{"formula": "CaPtP", "sg": "I41md", "xc": "DFT (r2SCAN)", "computed bandgap [eV]": 0.0}
{"formula": "AgCuAl2S4 (silver copper aluminum sulfide)", "sg": "No. 121", "case": "using the AgCuAl2Se4 cell parameters", "xc": "hybrid DFT (HSE06)", "computed bandgap [eV]": 2.0}
{"formula": "Ga3Al2N4P", "sg": "No. 160", "case": "biaxial ε∥ = +1%, (10-10) plane", "xc": "optB88-vdW", "computed bandgap [eV]": 0.0}
{"formula": "ScAuTe2 (scandium gold telluride)", "sg": "No. 166", "xc": "GW (G0W0 from HSE06)", "computed bandgap [eV]": 1.5}
{"formula": "CaRhNiSi2", "sg": "I-4m2", "case": "+2.4% uniaxial strain along [110], other dimensions held", "xc": "HSEsol", "computed bandgap [eV]": 0.0}
{"formula": "wolframite-type zinc tungstate", "case": "under uniaxial strain of +2.4% in the [001] direction, other dimensions fixed", "xc": "evGW0@r2SCAN", "computed bandgap [eV]": 4.9}
{"formula": "tellurium trioxide", "sg": "No. 58", "xc": "HSE06+D3(BJ)", "computed bandgap [eV]": 2.8, "experiment": "TeO3 (VF3-type rhombohedral (phase I, beta-TeO3), R-3c): band gap = 3.25 eV (powder)"}
{"formula": "V5Ge (vanadium germanide)", "sg": "No. 65", "case": "at a pressure of 5 GPa", "xc": "hybrid DFT (HSE06)", "computed bandgap [eV]": 0.0}
{"formula": "MgHgO2 (magnesium mercury oxide)", "sg": "No. 166", "case": "at a pressure of 16 GPa", "xc": "HSEsol", "computed bandgap [eV]": 2.6}
{"formula": "YPb2BiO6 (yttrium lead bismuth oxide)", "sg": "No. 12", "xc": "M06-SX", "computed bandgap [eV]": 3.2}
{"formula": "Zr-Co-Al compound Zr2CoAl8", "sg": "No. 123", "xc": "HISS+SOC", "computed bandgap [eV]": 0.0}
{"formula": "lanthanum orthoantimonate", "sg": "No. 88", "xc": "AM05", "computed bandgap [eV]": 2.9}